| Crystal | Symmetry | expt. | Functional | Remark | V/N [Å³ per atom] |
|---|---|---|---|---|---|
| LaIrGa3 | I4mm | - | PET-OMat-S (machine-learned potential) | - | 20.3 |
| orthorhombic InAlPAs | Pmm2, #25 | - | DFT (r2SCAN) | - | 24.2 |
| Ag2Se | Pnma | Ag2Se (P212121): volume 19.80 Å³/atom (diffraction) | DFT (PBEsol) | - | 19.4 |
| cubic Ca-Tl compound CaTl₃ | Pm-3m, #221 | volume 27.54 Å³/atom (diffraction) | PET-OMat-S (machine-learned potential) | - | 29.2 |
| hexagonal vanadium molybdenum nitride VMoN₂ | P-6m2, #187 | - | DFT (PBEsol) | - | 9.1 |
| monoclinic NiRu₃Co₄Si₃Ge | Pm, #6 | - | PET-OMat-S (machine-learned potential) | - | 11.9 |
| hexagonal yttrium lutetium scandium oxide Y₂LuScO₆ | P-6m2, #187 | - | DFT (PBEsol) | - | 13.8 |
| RuRh2Pd | R-3m | - | MACE-MPA-0 (machine-learned potential) | - | 14.3 |
| Mg2AgGaS4 | I-42m | - | hybrid DFT (HSE06) | - | 22.1 |
| orthorhombic Mg-Y-Cu compound Mg₂Y₂Cu | Ibam, #72 | - | DFT (PBEsol) | - | 23.3 |
| Ba3Ni2O6 | I4/mmm | - | MACE-MPA-0 (machine-learned potential) | - | 15.9 |
| cubic Pu₄Se₃S | Pm-3m, #221 | - | DFT (r2SCAN) | - | 25.4 |
| trigonal lanthanum aluminum silicide LaAlSi₂ | P-3m1, #164 | volume 21.80 Å³/atom (diffraction) | PET-MAD-S 1.6 (machine-learned potential) | - | 21.8 |
| trigonal Ti-Ta-Mo compound TiTa₂Mo₆ | P-31m, #162 | - | DFT (PBEsol) | - | 15.8 |
| orthorhombic lanthanum silver silicide LaAgSi | Cmcm, #63 | - | hybrid DFT (HSE06) | - | 23.6 |
| rhombohedral titanium gallium nitride Ti₆GaN | R-3, #148 | - | DFT (PBEsol) | - | 14.8 |
| orthorhombic Ir-Ni-Cu-Ag compound IrNi₆Cu₂Ag₃ | Immm, #71 | - | DFT (r2SCAN) | doubtful | 12.7 |
| tetragonal silver gold vanadium selenide Ag₂AuVSe₄ | P-42m, #111 | - | SCAN+rVV10 | - | 26.9 |
| Ru2TaNbC3 | P-1 | - | DFT (r2SCAN) | - | 11.9 |
| V2WSi5Ge | C2 | - | MACE-MPA-0 (machine-learned potential) | - | 13.2 |
| orthorhombic Sr₂CuS₂O | Immm, #71 | - | MACE-MPA-0 (machine-learned potential) | - | 20.7 |
| Hf2Zr2FeNiAs2 | Pm | - | PET-OMat-S (machine-learned potential) | - | 17.6 |
| tetragonal Ti₂RuFe₂IrZn₂ | P-4m2, #115 | - | MACE-MPA-0 (machine-learned potential) | - | 13.7 |
| Ba2Mg5Ag5 | Pmmm | - | DFT (PBEsol) | - | 24.0 |
| monoclinic Si₄GeCSn₂ | Pm, #6 | - | PET-OMat-S (machine-learned potential) | - | 21.4 |
| tetragonal barium lanthanum iron oxide BaLaFeO₄ | I4mm, #107 | - | DFT (r2SCAN) | - | 14.7 |
| tetragonal Ca-Y-Au compound CaY₂Au₃ | P4/mmm, #123 | - | PET-OMat-S (machine-learned potential) | - | 23.9 |
| orthorhombic gallium aluminum antimonide Ga₃AlSb₄ | Amm2, #38 | - | DFT (r2SCAN) | - | 29.0 |
| RuN2 | Pnnm | - | MACE-MPA-0 (machine-learned potential) | - | 9.4 |
| tetragonal Ir-Rh compound Ir₄Rh₃ | I4/mmm, #139 | - | DFT (PBEsol) | - | 13.8 |
| hexagonal Zr₃Ti₃Ge₂P | P-62m, #189 | - | DFT (r2SCAN) | - | 17.5 |
| Fr2Ag4Cu2Te3S | Cm | - | DFT (r2SCAN) | - | 36.8 |